DFT results

TaTiRh4Al6 in I4/mmm by r2SCAN -> formation energy -0.90 eV per atom
ScAl2N3 in I-4m2 by PET-OMAD-S (machine-learned potential) -> formation energy -1.49 eV per atom
V4GaSiC2 in P-6m2 by PET-OMat-S (machine-learned potential) -> formation energy -0.57 eV per atom
Y4HfZrN6 in C2/m, -3.6% biaxial strain in the (001) plane by HSEsol+SOC -> density of states within about 0.4 eV of the Fermi level 0.152 states/eV per atom, energy relative to the unstrained cell 53.36 meV/atom, mean in-plane stress, positive in tension -19.05 GPa
TiTa2Pt in Ama2 by r2SCAN -> resistivity at 300 K 28.8 μΩ cm
Ga2InAsSb2 in Imm2 by r2SCAN -> formation energy -0.26 eV per atom
Cu2InBSe4 in I-4 by HSEsol -> hole mass (harmonic mean over directions) 0.311 m_e
Cs2AgAuTiS4 in C222, at 2 GPa by PBEsol+DMFT -> largest lasting moment of a d shell in the paramagnet 0.000 μB, largest instantaneous moment of a d shell 1.501 μB
Sc4GaN5 in Immm by PET-OMAD-S (machine-learned potential) -> formation energy -1.68 eV per atom
Al2SnTe in I-42d by mTASK -> mean electron effective mass 0.34 electron masses
AlGeS2 in R-3m by SCAN (remark: doubtful: it includes the strain energy of another functional's geometry) -> formation energy -0.65 eV per atom
TiRhCoZn in F-43m, at 20 GPa by HSE06 -> density of states within about 0.2 eV of the Fermi level 0.070 states/eV per atom
ZnSiN2 in I-42d by GLLB-SC -> mean electron effective mass 0.33 electron masses
Ag2Al2TeSe3 in Pm by PBEsol -> volume 25.8 Å³ per atom
Mg4Nb2O9 in P6_3/m by r2SCAN+D3(BJ) -> formation energy -2.97 eV per atom [experimental value: Mg4Nb2O9 (P-3c1): formation enthalpy -4424 kJ/mol (powder, DSC heat of reaction of MgO with Nb2O5)]
PbSi5C4Ge2 in P3m1 by SCAN (remark: doubtful: it includes the strain energy of another functional's geometry) -> formation energy 0.43 eV per atom
ZrSnO4 in Cmmm, at 2 GPa by GW (G₀W₀@PBE) -> computed band gap 3.89 eV
AuCuGa2Te2Se2 in C2 by PET-MAD-S 1.6+D3(BJ) (machine-learned potential) -> shear modulus (Hill average) 19.34 GPa, Young's modulus (Hill average) 52.38 GPa, highest zone-centre vibration of the computed cell 239.1 cm⁻¹, energy of mixing from AuCuGa2Te4 and AuCuGa2Se4 in the I-42m structure 6.897 meV/atom, Poisson's ratio (Hill average) 0.354, longitudinal speed of sound in a polycrystal 3.585 km/s
MgO in Fm-3m by HSE06 -> computed smallest direct gap 6.521 eV [experimental value: band gap 7.8 eV]
La3MgN in P4/mmm by PBEsol -> bulk modulus 44 GPa
Pt2Au3 in R-3m by r2SCAN -> volume 16.5 Å³ per atom
In3BP2Sb2 in Pmm2 by PET-MAD-S 1.6 (machine-learned potential) -> lowest optical phonon at the zone centre (negative if imaginary) -39.25 cm⁻¹
Y2InP in R-3m by r2SCAN -> resistivity times mean free path, ρλ (in the basal plane) 17.87 10⁻¹⁶ Ω m², resistivity times mean free path, ρλ (along c) 25.22 10⁻¹⁶ Ω m²
Pb3Cd2S2Se3 in R3m by vdW-DF3-opt1 -> formation energy -0.57 eV per atom
Au3Ag in Cmmm by r2SCAN -> resistivity at 300 K 3.1 μΩ cm
La3YO6 in Cm by HISS -> energy of mixing from La2O3 and Y2O3 in the P-3m1 structure 22.44 meV/atom
In4NAs3 in Amm2, -0.75% biaxial strain in the (001) plane by PBEsol (remark: without LO-TO splitting) -> highest zone-center phonon frequency 435 cm⁻¹
ZnO in F-43m by r2SCAN -> birefringence (extraordinary less ordinary index) 0.000 [experimental value: ZnO (zincite, P63mc): size of the birefringence 0.016 (at 589 nm, uniaxial positive)]
NbW2 in Cmme by r2SCAN -> density 15.44 g/cm³, mean distance to the nearest neighbour 2.742 Å, lattice constant a 3.195 Å, lattice constant b 4.519 Å, lattice constant c 13.72 Å, mean distance from the Nb site to its 14 nearest neighbours 3.006 Å
β-W, +1% uniaxial strain along [110] by HSE06 (remark: without LO-TO splitting) -> highest zone-center phonon frequency 248 cm⁻¹
rhombohedral CsGeBr3 by PBEsol -> lowest optical phonon at the zone centre (negative if imaginary) 40.46 cm⁻¹
Zn5SSe2Te2 in I4mm by PBEsol -> density of states within about 0.2 eV of the Fermi level 0.165 states/eV per atom